First-principles data

Compound; Symmetry; System; Method; Remark; Result; experiment
tetragonal AgScCs2Cl6; P4/mmm; -; PBEsol; -; "cell parameter a 7.441 angstrom; c lattice constant 5.045 angstrom; density 3.753 g/cm³; ⟨dNN⟩ 2.709 angstrom"; -
monoclinic TiZrS4; P21/m; -; B3LYP; -; computed E_gap 1.93 eV; -
tetragonal Al2GaInN4; P-42m; -1.6% uniaxial strain along [001]; HSE06@PBE; -; computed E_gap 3.17 eV; -
hexagonal PtAg; P-6m2; -; r2SCAN+rVV10; -; "bulk resistivity × MFP, basal plane 7.152 10⁻¹⁶ Ω m²; ρλ product along [001] 13.50 10⁻¹⁶ Ω m²"; -
zinc-blende titanium carbide; -; -; SCAN; -; V/N 13.1 Å3/atom; TiC (Fm-3m): volume 10.13 Å³/atom (diffraction)
cubic CsPbBr3 (cesium lead bromide); Pm-3m; on the lattice of CsPbI3; PBE0@PBE; -; computed direct gap Eg,dir 3.620 eV; -
R8 silicon; R-3; -; MACE-MPA-0 (machine-learned potential); doubtful: this method may have relaxed the cell to another structure than the given one; "Hill shear modulus 49.92 GPa; polycrystalline Young's modulus (Hill) 119.9 GPa; energy difference ΔE relative to the diamond-type (A4) structure 139.6 meV atom⁻¹; VRH Poisson's ratio 0.201; Vickers hardness (empirical model) 7.538 GPa; longitudinal acoustic velocity (polycrystalline average) 7.256 km/s"; "Si (Fd-3m): shear modulus 68.1 GPa (isotropic-solid value), Poisson's ratio 0.23 (polycrystal), microindentation hardness 11.28 GPa, longitudinal speed of sound 9.04 km/s; Si (phase not stated): Young's modulus 165 GPa (melt-infiltrated phase in composite matrix, nanoindentation)"
PtCo3Ti2Si2; Pm; -; LDA; doubtful: it includes the strain energy of another functional's geometry; formation energy from the elements -0.54 eV/atom; -
orthorhombic NiCoFe; Imm2; +2% biaxial strain in the (001) plane; PBE; -; "electronic DOS in a window of about ±0.2 eV centered on the Fermi energy 1.195 states/eV per atom; Fermi velocity averaged over the Fermi surface 2.405 10⁵ m/s; degree of spin polarisation around EF -73.42 %; largest local spin magnetic moment μ_spin 2.633 μ_B; total energy per atom referenced to zero strain 9.731 meV atom⁻¹; average in-plane stress (tensile positive) 6.889 GPa"; -
cubic Ge3N4 (germanium nitride); I-43d; -; HSE06@PBE; -; computed E_gap 3.17 eV; -
rhombohedral GaScMg3O6; R3m; -; PBEsol; -; V/N 11.5 Å3/atom; -
monoclinic InS (indium monosulfide); C2/m; on the lattice of InSe; GW (G0W0@LDA); -; computed E_gap 1.65 eV; unstrained InS (β, orthorhombic, Pnnm): band gap 2.07 eV (indirect)